First-principles data

We ran PBE+D3(BJ) on SbSeI in Pnma (+0.5% uniaxial strain along [100]) and found that its mean atomic volume is 31 A^3/atom. As measured, unstrained SbSeI (Pnma) has a volume of 31.15 Å³/atom (diffraction). We ran MACE-MPA-0 (machine-learned potential) on infinite-layer CaCuO2 (biaxial ε∥ = +2.4%, (001) plane) and found that its mean atomic volume is 13 A^3/atom. When Y3ScGa2N6 in Pmmm is calculated with PET-MAD-S 1.6 (machine-learned potential), the mean atomic volume is 13 A^3/atom. We ran SevenNet-l3i5 (machine-learned potential) on HfSi4C5 in I-4 and found that its mean atomic volume is 11 A^3/atom. We ran PBE on Hg4S2SeTe in P3m1 (-2% biaxial strain in the (11-20) plane) and found that its mean atomic volume is 30 A^3/atom. We ran PBEsol on CdHg2ZnS4 in Amm2 (biaxial ε∥ = +4.5%, (100) plane) and found that its mean atomic volume is 25 A^3/atom. When wurtzite MgO in P63mc is calculated with SevenNet-l3i5 (machine-learned potential), the mean atomic volume is 12 A^3/atom. In experiments on MgO (Fm-3m), the volume is 9.35 Å³/atom (300 K, diffraction). When InGaS2 in R3m is calculated with r2SCAN+D3(BJ), the mean atomic volume is 24 A^3/atom. When AlBP2 in P3m1 is calculated with WC, the mean atomic volume is 16 A^3/atom. When SiC in R-3m is calculated with r²SCAN, the mean atomic volume is 11 A^3/atom. When SiC (27-layer polytype, R3m) is measured, the volume is 10.34 Å³/atom (diffraction). We ran PET-MAD-S 1.6+D3(BJ) (machine-learned potential) on MgSnO2 in Pm (at a pressure of 5 GPa) and found that its mean atomic volume is 14 A^3/atom. When ZrTi2N3 in C2/m (Immm order) is calculated with LDA, the mean atomic volume is 10 A^3/atom. When Al4P2AsSb in Pmm2 (biaxial ε∥ = -1%, (010) plane) is calculated with r²SCAN, the mean atomic volume is 23 A^3/atom. We ran PBE on InCuH2O2 in P-4m2 (at a pressure of 2 GPa) and found that its mean atomic volume is 11 A^3/atom. When ZrNbN2 in P-6m2 (ε_[11-20] = +3%, uniaxial) is calculated with PET-OMat-S (machine-learned potential), the mean atomic volume is 12 A^3/atom. When NbWS4 in P-6m2 is calculated with PBE+D3(BJ), the mean atomic volume is 18 A^3/atom. When BiSbS3 in R3m is calculated with PBE+D3(BJ), the mean atomic volume is 25 A^3/atom. We ran PET-OMat-S (machine-learned potential) on Pb2ZrTiO6 in I4/m and found that its mean atomic volume is 13 A^3/atom. When In2B2SbAs2P in Pmm2 is calculated with PBE, the mean atomic volume is 21 A^3/atom. We ran GFN1-xTB (tight binding) on cubic BAs (biaxial ε∥ = -2.4%, (001) plane) and found that its mean atomic volume is 13 A^3/atom. In the lab, unstrained BAs (F-43m) shows a volume of 13.63 Å³/atom (diffraction). When Pb4Nb2O9 in P-3m1 (at a pressure of 4 GPa) is calculated with r²SCAN, the mean atomic volume is 15 A^3/atom. When Ta2Pt2SSe7 in Pm (biaxial ε∥ = +1.5%, (001) plane) is calculated with PBE+D3(BJ), the mean atomic volume is 21 A^3/atom. We ran PET-OMat-S+D3(BJ) (machine-learned potential) on LiGaSe2 in Fdd2 and found that its mean atomic volume is 23 A^3/atom. When LiGaSe2 (Pna21) is measured, the volume is 22.98 Å³/atom (diffraction). We ran PET-OMAD-S (machine-learned potential) on Pb4SnSe5 in I4/mmm (ε_[001] = -1.6%, uniaxial) and found that its mean atomic volume is 28 A^3/atom. When Cr in Im-3m is calculated with PBE (remark: doubtful), the mean atomic volume is 12 A^3/atom. Measurements on it find a volume of 11.99 Å³/atom (diffraction). When PtNiGeSi in Pmn21 is calculated with SevenNet-l3i5 (machine-learned potential), the mean atomic volume is 14 A^3/atom. We ran PET-OMat-S (machine-learned potential) on NiFe in Pmmn and found that its mean atomic volume is 11 A^3/atom. Experimentally, NiFe (P4/mmm) has a volume of 11.49 Å³/atom (diffraction). When TeP2 in P63/mmc is calculated with PET-OMAD-S (machine-learned potential) (remark: doubtful: it relaxed to a cell whose proportions differ from the given one's by over 8%), the mean atomic volume is 23 A^3/atom. When Ta2NbSi6 in C222 (biaxial ε∥ = -1.6%, (100) plane) is calculated with PBE, the mean atomic volume is 14 A^3/atom. We ran PBEsol on cubic K2SnCl6 and found that its mean atomic volume is 27 A^3/atom. In experiments on K2SnCl6 (Fm-3m), the volume is 27.64 Å³/atom (diffraction). When CaTe in P63/mmc is calculated with PBEsol, the mean atomic volume is 39 A^3/atom. Experiment gives CaTe (Fm-3m) a volume of 31.93 Å³/atom (diffraction). When fresnoite (Ba2TiSi2O8) (biaxial ε∥ = -2.25%, (100) plane) is calculated with PET-MAD-S 1.6 (machine-learned potential), the mean atomic volume is 14 A^3/atom. Experimentally, unstrained Ba2TiSi2O8 (P4bm) has a volume of 14.55 Å³/atom (diffraction).